First-principles data

Task: estimate the optB88-vdW result for ordered In0.5Al0.5N (R3m) ((0001) in-plane biaxial strain of +0.5%).
Answer: calculated Eg^dir 0.928 eV
As measured, In0.5Al0.5N (alloy, wurtzite, P63mc) has an optical gap of 2.56 eV (film, sputtered on sapphire, degenerate n-type 10^20-10^21 cm-3, Burstein-Moss shifted).

Task: estimate the DFT-LDA result for ordered AlP0.5As0.5 (P-4m2) (ε_biax = +4.5% in the (001) plane, all other strains zero).
Answer: calculated Eg^dir 1.297 eV

Task: estimate the LAK result for GaBAs2 (R3m) (-1.5% biaxial strain in the (0001) plane).
Answer: calculated Eg^dir 0.814 eV

Task: estimate the GW (G0W0@PBE) result for Al3PAs2 (P3m1).
Answer: calculated Eg^dir 2.852 eV

Task: estimate the GW (G0W0@PBE) result for NaCl-type calcium sulfide.
Answer: calculated Eg^dir 4.991 eV
In experiments on it, the smallest direct gap is 5.34 eV.

Task: estimate the WC result for zinc-blende Si0.5Ge0.5 (F-43m) ((001) in-plane biaxial strain of -1.5%).
Answer: calculated Eg^dir 1.729 eV

Task: estimate the r²SCAN result for ordered Ge0.25Si0.75 (P-4m2) ((001) in-plane biaxial strain of -1.6%).
Answer: calculated Eg^dir 0.891 eV

Q: What does GLLB-SC give for copper vanadium selenide (P-43m)?
A: The calculated Eg^dir is 1.797 eV.